* 1T-FeCl2 (P-3m1): r2SCAN+rVV10 volume 20.4 Å^3/atom [observed: FeCl2 (R-3m): volume 21.91 Å³/atom (diffraction)]